HoMn2Si2 (I4/mmm): theory against experiment

Lattice constant a
- calculated, PBEsol: 3.846 Å
- measured: 3.909 Å (diffraction)